Within LAK, a 2D sheet of trigonal WSeS (space group #164) (3L) (remark: doubtful) is found to have an ionization energy of 4.6 eV.
a vacancy-ordered double perovskite Rb2SnBr6(111) slab (film thickness 6.1 Å) was studied in PBE0@PBE, where its ionization energy equals 7.6 eV.
Within DFT (LDA), the (010) surface of GeSe2 (space group Fdd2) (21.6 Å film) is found to have an ionization energy of 5.8 eV.
Within DFT-PBE, the (11-20) surface of Al2GaAs3 (space group P3m1) (4.0 Å film) is found to have an ionization energy of 5.6 eV.
Within WC, the (110) surface of wakefieldite (YVO4) (film thickness 10.1 Å) is found to have an ionization energy of 7.3 eV.
A 2D sheet of Sn2Ge6S3Se5 was studied in DFT-PBE, where its ionization energy equals 4.7 eV.
a tetragonal ordered Sc0.75In0.25N(110) slab (space group #123) (film thickness 9.1 Å) was studied in r2SCAN+D3(BJ)-ATM, where its ionization energy equals 4.0 eV.
a tetragonal AlTaO4(110) slab (space group #109) (film thickness 6.9 Å) was studied in LAK, where its ionization energy equals 8.4 eV.
Within DFT (LDA), a 2D sheet of orthorhombic ordered GeS0.5Se0.5 (space group #26) (2L) (remark: doubtful) is found to have an ionization energy of 4.6 eV. In experiments on GeS0.5Se0.5 (alloy, Pnma), the ionisation energy is 5.6 eV (XPS).
an orthorhombic GaB2N3(100) slab (space group #44) (film thickness 4.1 Å) was studied in HSE06@PBE, where its ionization energy equals 6.5 eV.
a monoclinic In2GaAlP4(010) slab (space group #8) (film thickness 4.0 Å) was studied in DFT (r2SCAN), where its ionization energy equals 5.8 eV.
a corundum-type In2O3(0001) slab (film thickness 12.1 Å) was studied in DFT-PBE, where its ionization energy equals 6.4 eV. Measurements on In2O3 (Ia-3) find an ionisation energy of 8.15 eV.
Within rev-vdW-DF2, a 2D sheet of monoclinic SnPtSe4 (space group #12) (2L) is found to have an ionization energy of 5.6 eV.
Within DFT (r2SCAN), a chalcopyrite ZnSnSb2(110) slab (film thickness 4.4 Å) is found to have an ionization energy of 5.0 eV.
a hexagonal LiBaBi(10-10) slab (space group #189) (film thickness 7.3 Å) was studied in DFT (LDA), where its ionization energy equals 3.0 eV.
an orthorhombic Al3P2As(010) slab (space group #44) (film thickness 5.9 Å) was studied in DFT (r2SCAN), where its ionization energy equals 5.5 eV.